Sr3Cu2Sc2O5Se2 (I4/mmm): calculated and measured properties

Band gap: calculated: vdW-DF-C09 1.53 eV; TASK 2.77 eV; N12 1.57 eV; DFT (LDA) 1.39 eV; hybrid DFT (HSE06) 2.75 eV; DD-PBE0 2.90 eV; DFT (r2SCAN) 2.01 eV; mBEEF 2.09 eV; BLYP 1.69 eV; r2SCAN+D3(BJ) 2.13 eV; DFT-PBEsol 1.56 eV | experiment: 2.9 eV